Calculated properties

Mg2In7 (P-31m) by r2SCAN meta-GGA -> ħω_p (intraband, unscreened) 7.75 eV, minimum unscreened plasma energy over polarizations 7.16 eV, lowest plasmon energy 11.14 eV, localised surface plasmon Q factor (−ε1/ε2) for 633 nm light 2.0, solar-weighted absorptance of an optically thick sample 12 %, visible light transmittance of a 10 nm film 13 %
CuSm2As3O (#62) by HSE06 hybrid DFT (remark: 4f levels left out) -> calculated bandgap energy 0.00 eV
Sn2Zn2La (#63) by r2SCAN meta-GGA -> ħω_p 4.26 eV, RMS Fermi velocity 7.52 ×10⁵ m/s, ρ·λ 21.7 ×10⁻¹⁶ Ω m², lowest plasma frequency ωp 2.16 eV, maximum plasma energy ħω_p 4.99 eV, figure of merit ρλ along the optimal transport axis 16.3 ×10⁻¹⁶ Ω m²
Pd2CuNaF8 (#2) by r2SCAN meta-GGA -> magnetic moment 0.00 μ_B/atom
PtCu2CsCl8 (#148) by r2SCAN+rVV10 -> volume 24.5 Å³ per atom
Be3Pt4Ta (#123) by r2SCAN meta-GGA -> ħω_p 5.52 eV, RMS Fermi velocity 7.09 ×10⁵ m/s, ρ·λ 13.3 ×10⁻¹⁶ Ω m², lowest plasma frequency ωp 4.99 eV, maximum plasma energy ħω_p 5.77 eV, figure of merit ρλ along the optimal transport axis 11.6 ×10⁻¹⁶ Ω m²
AgTlKCl3 (#11) by r2SCAN+rVV10 -> formation energy relative to the convex hull 49 meV atom⁻¹, crystal binding energy relative to isolated atoms 3.08 eV per atom, ρ_calc 4.26 g/cm^3, E_form (SOC) -1.317 eV per atom
Pd2Ca3Ba2 (#12) by r2SCAN meta-GGA -> stiffness coefficient c44 14.0 GPa, stiffness coefficient c55 9.2 GPa, stiffness coefficient c66 15.7 GPa, stiffness coefficient c15 2.3 GPa, stiffness coefficient c25 -0.4 GPa, stiffness coefficient c35 5.3 GPa
RbCeZnSe3 (Cmcm) by HSE06 hybrid DFT -> calculated bandgap energy 3.03 eV
MoTe2 (P-6m2) by HSE06 hybrid DFT -> calculated bandgap energy 1.44 eV; vs measured: MoTe2 (2H, P63/mmc): band gap 0.88 eV (300 K, infrared measurement at ambient conditions)
NpCeSr2N4 (#10) by r2SCAN meta-GGA -> mean atoms-in-molecules (AIM) charge on Sr 1.43 e, mean atoms-in-molecules (AIM) charge on Ce 1.97 e, mean atoms-in-molecules (AIM) charge on Np 2.09 e, mean atoms-in-molecules (AIM) charge on N -1.73 e
CuPdRhHf (#47) by r2SCAN meta-GGA -> volume 14.8 Å³ per atom